Simulation summary

compound & symmetry & case & method & remark & result & observed \\
\hline
Al₂ClP & Pmn2₁ & - & MACE-MPA-0 (machine-learned potential) & - & G_VRH 6.39 GPa; modulus of elasticity (Hill average) 17.41 GPa; polycrystalline Poisson's ratio ν (Hill average) 0.362; aggregate compressional wave velocity V_P 4.016 km/s; v_t (polycrystal) 1.868 km/s; θ_D^el 208.1 K & - \\
ordered Hf₀.₅Ti₀.₅Se₂ & P2₁/m & - & DFT-PBEsol & - & G_VRH 31.56 GPa; modulus of elasticity (Hill average) 82.50 GPa; polycrystalline Poisson's ratio ν (Hill average) 0.307; aggregate compressional wave velocity V_P 3.988 km/s; v_t (polycrystal) 2.104 km/s & - \\
diamond-cubic Ge & Fd-3m & - & rev-vdW-DF2 & - & G_VRH 40.04 GPa; modulus of elasticity (Hill average) 98.25 GPa; elastic constant C11 100.4 GPa; elastic constant C12 39.69 GPa; elastic constant C44 48.18 GPa; polycrystalline Poisson's ratio ν (Hill average) 0.227 & shear modulus 55.3 GPa, Young's modulus 132 GPa, C11 129.8 GPa (single crystal, 298 K), C12 47.9 GPa (single crystal, 293 K, ultrasonic), C44 67 GPa (diamond, single crystal), Poisson's ratio 0.207 (isotropic average of measured elastic constants) \\
ordered Sn₀.₂Si₀.₈C & P3m1 & - & SevenNet-l3i5 (machine-learned potential) & - & G_VRH 110.1 GPa; modulus of elasticity (Hill average) 280.0 GPa; elastic constant C11 373.4 GPa; elastic constant C12 151.1 GPa; elastic constant C13 93.00 GPa; elastic constant C33 414.0 GPa & - \\
InN₄Y₃ & Pm3̄m & - & DFT (LDA) & - & G_VRH 120.8 GPa; modulus of elasticity (Hill average) 295.6 GPa; elastic constant C11 346.7 GPa; elastic constant C12 94.01 GPa; elastic constant C44 117.2 GPa & - \\
MnNi₂Sb & P4₂/mmc & - & PET-OMat-S (machine-learned potential) & not the ground state & G_VRH 30.22 GPa; modulus of elasticity (Hill average) 83.69 GPa; maximum zone-centre phonon frequency ω_max of the modelled cell 237.8 cm^-1; E − E(Fm3̄m ordering) 133.0 meV per atom; polycrystalline Poisson's ratio ν (Hill average) 0.385; aggregate compressional wave velocity V_P 4.357 km/s & - \\
Eu2ZnAl3 & R-3m & - & MACE-MPA-0 (machine-learned potential) & - & G_VRH 45.33 GPa; modulus of elasticity (Hill average) 105.2 GPa; elastic constant C11 112.5 GPa; elastic constant C12 20.44 GPa; elastic constant C13 21.95 GPa; elastic constant C33 110.5 GPa & - \\
Mg₄SrZr & P6̄m2 & - & SevenNet-l3i5 (machine-learned potential) & - & G_VRH 15.11 GPa; modulus of elasticity (Hill average) 39.74 GPa; elastic constant C11 64.30 GPa; elastic constant C12 28.88 GPa; elastic constant C13 22.22 GPa; elastic constant C33 50.67 GPa & - \\
AlAu₃ & Pm3̄m & fixed Au₃Mg cell & PET-OMAD-S (machine-learned potential) & - & G_VRH 8.35 GPa; modulus of elasticity (Hill average) 24.55 GPa; elastic constant C11 144.8 GPa; elastic constant C12 130.5 GPa; elastic constant C44 9.29 GPa; polycrystalline Poisson's ratio ν (Hill average) 0.470 & - \\
BaS₃Ti & R3m & - & MACE-MPA-0 (machine-learned potential) & - & G_VRH 18.72 GPa; modulus of elasticity (Hill average) 50.46 GPa; ΔE (vs. Amm2 phase) -0.32 meV per atom; polycrystalline Poisson's ratio ν (Hill average) 0.348; aggregate compressional wave velocity V_P 4.434 km/s; v_t (polycrystal) 2.141 km/s & - \\
ordered Ta₀.₅Nb₀.₅C & P3̄m1 & - & PET-OMAD-S (machine-learned potential) & - & G_VRH 163.2 GPa; modulus of elasticity (Hill average) 411.5 GPa; elastic constant C11 468.6 GPa; elastic constant C12 117.3 GPa; elastic constant C13 213.4 GPa; elastic constant C33 613.3 GPa & - \\
ZrSi7C8 & Pm & - & PET-OMAD-S+D3(BJ) (machine-learned potential) & - & G_VRH 121.2 GPa; modulus of elasticity (Hill average) 303.3 GPa; polycrystalline Poisson's ratio ν (Hill average) 0.251; aggregate compressional wave velocity V_P 9.960 km/s; v_t (polycrystal) 5.741 km/s; θ_D^el 857.6 K & - \\
Ba₂HfTe₄ & I4/mmm & - & DFT-PBE & - & G_VRH 16.82 GPa; modulus of elasticity (Hill average) 44.18 GPa; elastic constant C11 75.65 GPa; elastic constant C12 20.26 GPa; elastic constant C13 23.77 GPa; elastic constant C33 67.76 GPa & - \\
GdSeTeTl & R3m & - & MACE-MPA-0 (machine-learned potential) & - & G_VRH 17.93 GPa; modulus of elasticity (Hill average) 44.81 GPa; elastic constant C11 56.84 GPa; elastic constant C12 13.05 GPa; elastic constant C13 19.61 GPa; elastic constant C33 50.00 GPa & - \\
ordered Si₀.₅Ge₀.₅ & P6̄m2 & - & DFT-r2SCAN & - & G_VRH 60.77 GPa; modulus of elasticity (Hill average) 147.6 GPa; elastic constant C11 173.4 GPa; elastic constant C12 52.86 GPa; elastic constant C13 31.64 GPa & - \\
CdGa₅P₄ & R3m & - & SevenNet-0 (machine-learned potential) & - & G_VRH 21.23 GPa; modulus of elasticity (Hill average) 56.55 GPa; elastic constant C11 86.01 GPa; elastic constant C12 40.95 GPa; elastic constant C13 38.13 GPa; elastic constant C33 98.11 GPa & - \\
Ba2SiN2Cl2 & C2/m & at 2 GPa & DFT-r2SCAN & - & G_VRH 11.21 GPa; modulus of elasticity (Hill average) 30.96 GPa & - \\
PdMnSi & P-62m & - & PET-OMat-S (machine-learned potential) & - & G_VRH 49.07 GPa; modulus of elasticity (Hill average) 131.9 GPa; elastic constant C11 188.9 GPa; elastic constant C12 118.8 GPa; elastic constant C13 115.5 GPa; elastic constant C33 192.5 GPa & - \\
BaClCsI₂ & P4/mmm & - & MACE-MPA-0 (machine-learned potential) & - & G_VRH 5.48 GPa; modulus of elasticity (Hill average) 14.20 GPa; elastic constant C11 26.63 GPa; elastic constant C12 2.15 GPa; elastic constant C13 2.69 GPa; elastic constant C33 37.48 GPa & - \\
ordered Sn₀.₃₇₅Si₀.₆₂₅ & R3m & - & PET-MAD-S 1.6 (machine-learned potential) & - & G_VRH 35.05 GPa; modulus of elasticity (Hill average) 88.92 GPa; elastic constant C11 115.5 GPa; elastic constant C12 42.11 GPa; elastic constant C13 33.78 GPa; elastic constant C33 126.3 GPa & - \\
ordered BeIr₂Ga₀.₅Al₀.₅ & R3̄m & - & PET-OMat-S (machine-learned potential) & - & G_VRH 111.2 GPa; modulus of elasticity (Hill average) 288.3 GPa; elastic constant C11 379.7 GPa; elastic constant C12 160.2 GPa; elastic constant C13 169.9 GPa; elastic constant C33 363.7 GPa & - \\
AgCo₃Ta₂ & R3̄m & - & MACE-MPA-0 (machine-learned potential) & - & G_VRH 70.30 GPa; modulus of elasticity (Hill average) 189.4 GPa; elastic constant C11 340.6 GPa; elastic constant C12 170.9 GPa; elastic constant C13 147.4 GPa; elastic constant C33 267.4 GPa & - \\
MgS & Fm3̄m & fixed MgSe cell & PET-OMat-S (machine-learned potential) & - & G_VRH 29.90 GPa; modulus of elasticity (Hill average) 71.13 GPa; elastic constant C11 58.30 GPa; elastic constant C12 28.08 GPa; elastic constant C44 47.11 GPa; polycrystalline Poisson's ratio ν (Hill average) 0.189 & - \\
GeS & R3m & - & DFT-PBE & - & G_VRH 27.82 GPa; modulus of elasticity (Hill average) 67.53 GPa; elastic constant C11 105.5 GPa; elastic constant C12 28.56 GPa; elastic constant C13 24.19 GPa & - \\
Bi₂Te₃ & R3̄m & - & PET-OMat-S+D3(BJ) (machine-learned potential) & - & G_VRH 17.72 GPa; modulus of elasticity (Hill average) 46.50 GPa; elastic constant C11 66.79 GPa; elastic constant C12 24.52 GPa; elastic constant C13 33.79 GPa; elastic constant C33 54.11 GPa & shear modulus 18 GPa (polycrystal, 300 K, resonant ultrasound), Young's modulus 47 GPa (polycrystal, 300 K, resonant ultrasound), C11 68.47 GPa (single crystal, 300 K), C12 21.8 GPa (280 K, ultrasound), C13 27.04 GPa (single crystal, 300 K), C33 52 GPa (Brillouin scattering near the c axis) \\
ordered CdS₀.₂₅Te₀.₇₅ & Pmm2 & - & DFT-PBEsol & - & G_VRH 14.78 GPa; modulus of elasticity (Hill average) 40.00 GPa; polycrystalline Poisson's ratio ν (Hill average) 0.353; aggregate compressional wave velocity V_P 3.383 km/s; v_t (polycrystal) 1.614 km/s & - \\
PtS₂ & P3̄m1 & - & PBE+D3(BJ) & - & G_VRH 49.30 GPa; modulus of elasticity (Hill average) 116.6 GPa; elastic constant C11 231.3 GPa; elastic constant C12 65.16 GPa; elastic constant C13 31.73 GPa; elastic constant C33 38.67 GPa & - \\
AgScF4 & R-3m & - & SevenNet-l3i5 (machine-learned potential) & - & G_VRH 14.46 GPa; modulus of elasticity (Hill average) 40.65 GPa; elastic constant C11 107.5 GPa; elastic constant C12 72.63 GPa; elastic constant C13 50.37 GPa; elastic constant C33 92.17 GPa & - \\
CoHfO₃ & R3̄ & - & DFT-PBE & - & G_VRH 46.50 GPa; modulus of elasticity (Hill average) 127.0 GPa; elastic constant C11 263.2 GPa; elastic constant C12 162.0 GPa; elastic constant C13 97.00 GPa; elastic constant C33 210.9 GPa & - \\
AsBrCd₂ & R3m & - & SevenNet-l3i5+D3(BJ) (machine-learned potential) & doubtful: the cell is unstable against strain in DFT & G_VRH 6.61 GPa; modulus of elasticity (Hill average) 18.48 GPa; elastic constant C11 56.59 GPa; elastic constant C12 36.71 GPa; elastic constant C13 17.02 GPa; elastic constant C33 36.01 GPa & - \\
wurtzite GaN & P6₃mc & - & PET-MAD-S 1.6 (machine-learned potential) & - & G_VRH 109.4 GPa; modulus of elasticity (Hill average) 275.0 GPa; elastic constant C11 348.3 GPa; elastic constant C12 127.0 GPa; elastic constant C13 92.00 GPa; elastic constant C33 378.4 GPa & shear modulus 118 GPa, Young's modulus 294 GPa, C11 390 GPa (single crystal, 300 K), C12 145 GPa (wurtzite), C13 106 GPa (single crystal, 300 K), C33 398 GPa (wurtzite, single crystal, bulk) \\
GeMgN₂ & P3m1 & - & PET-OMat-S (machine-learned potential) & - & G_VRH 71.47 GPa; modulus of elasticity (Hill average) 180.2 GPa; elastic constant C11 229.3 GPa; elastic constant C12 89.67 GPa; elastic constant C13 51.40 GPa; elastic constant C33 285.5 GPa & - \\